Cr2TaNbC4 [No. 160], 20% unlike-species pairs, R3m ordering
functional: r2SCAN
calculated band gap Eg: 0.00 eV

Ga3Al2N2Sb3 [No. 8]
functional: HSE06
calculated band gap Eg: 0.00 eV

alpha-B [R-3m], -1.6% uniaxial strain along [11-20]
functional: TPSS
calculated band gap Eg: 1.36 eV
observed: unstrained B (β-B, R-3m): band gap 1.5 eV

AlInSi2Te6 [No. 149]
functional: HSE06+D3
calculated band gap Eg: 1.19 eV

BaSrHgGe [No. 131]
functional: HSE06
calculated band gap Eg: 0.00 eV

CrVO4-type GaPO4 [Cmcm]
functional: LDA
calculated band gap Eg: 3.20 eV
observed: GaPO4 (P3121): band gap 7.1 eV

Ni2CuAl3 [P3m1], on the lattice of Ni2AgAl3
functional: HSE06
calculated band gap Eg: 0.00 eV

AlGa4NAs4 [No. 160]
functional: HSE06
calculated band gap Eg: 0.00 eV